How well do first-principles methods describe alpha-MoCl5 (C2/m)?

Density: calculated: r2SCAN+U+rVV10 3.02 g/cm³ | expt.: 2.928 g/cm³ (given as specific gravity); 2.93 g/cm³ (given as specific gravity)
Volume: calculated: r2SCAN+U+rVV10 24.97 Å³/atom | expt.: 25.90 Å³/atom (diffraction)
Formation energy: calculated: r2SCAN+U+rVV10 -0.899 eV/atom | expt.: -527.2 kJ/mol, or -0.9107 eV/atom (formation enthalpy, 298 K); -126 kcal/mol, or -0.9106 eV/atom (formation enthalpy, 298 K)